DFT results

Compound, Symmetry, Case, Method, Cell volume per atom [A^3/atom], experiment
intermetallic Hf2ZnGa3, Cmmm, -, DFT-r2SCAN, 17, -
Mg6MnVO8, Fm-3m, -, r²SCAN+U, 10, -
CoAu7As16, P1, -, DFT-r2SCAN, 22, -
radium mercury antimonide (Ra21Hg14Sb4), Fmmm, -, r²SCAN+rVV10, 41, -
scandium indium selenide (ScInSe2), P6_3/mmc, -, r²SCAN+rVV10, 25, -
Hf6C2N5, R-3m, -, DFT-r2SCAN, 12, -
cesium palladium aluminum germanide (CsPd2AlGe), P4/nmm, -, r²SCAN+rVV10, 25, -
tetragonal CsAuI3 perovskite, -, -, r²SCAN+rVV10, 40, "volume = 41.49 Å³/atom (297 K, diffraction)"
Li3Cu3Zn2Al6SeS13, P1, -, DFT-HSE06, 19, -
Ag3ScSb2S6, R3, -, r²SCAN+rVV10, 25, -
tantalum molybdenum boride (TaMo2B2), P4/mbm, -, r²SCAN+rVV10, 12, -
CdV2F12, P21, -, r²SCAN+U+rVV10, 13, -
lithium manganese silicide (LiMn2Si), F-43m, -, DFT-r2SCAN, 13, -
CsAg2I3, P21, -, r²SCAN+rVV10, 36, CsAg2I3 (Pnma): volume = 39.52 Å³/atom (diffraction)
V6Au3C4, P-31m, -, DFT-r2SCAN, 12, -
Ba31CaTi7SiN32, P1, -, r²SCANh, 21, -
Ru2Si, P-62m, -, DFT-r2SCAN, 13, -
Zr4CN3, R-3m, -, DFT-r2SCAN, 12, -
Rb3B4C32, P2/m, no spin, DFT-r2SCAN, 15, -
SrAg2GeS4, I-42m, -, HSE06+D3, 21, -
bismuth selenide (Bi2Se), P-3m1, -, r²SCAN+rVV10, 32, -
CaLaCuGaO5, Cm, -, DFT-r2SCAN, 13, -
Ti4Ge2C3, P-3m1, -, DFT-r2SCAN, 12, -
β-BBO, -, -, r²SCAN+rVV10, 14, "volume = 13.70 Å³/atom (153 K, diffraction)"
LiNb12C9O6, P-31m, -, DFT-r2SCAN, 12, -
Ba7Cu8HgSi16O48, C2, -, DFT-HSE06, 14, -
NaLiSr4Co16Al12Si4, P4mm, -, DFT-r2SCAN, 16, -
platinum hafnium oxide (PtHfO4), Cmmm, -, DFT-r2SCAN, 12, -
Na3Al2H9, P63/m, -, r²SCAN+rVV10, 15, -
Cs3Ta2As4O12Cl, R-3, -, DFT-r2SCAN, 20, -
titanium indium oxide (Ti2InO), P-3m1, -, DFT-r2SCAN, 15, -
lithium cadmium tin sulfide (Li2CdSnS4), C2/m, -, r²SCAN+rVV10, 23, "Li2CdSnS4 (Pmn21): volume = 22.48 Å³/atom (296 K, diffraction)"